DFT results

| Compound | Symmetry | experiment | Theory | Result |
|---|---|---|---|---|
| Ga3 Ir1 | Pm-3n | Ga3 Ir1 (P42/mnm): formation enthalpy = -165 kJ/mol (298 K, direct synthesis calorimetry) | DFT (PBE) | formation energy per atom -0.26 eV atom⁻¹ |
| Be3 Si1 Zr2 | P6/mmm | - | DFT (r2SCAN) | net magnetic moment μ 0.00 Bohr magnetons per atom |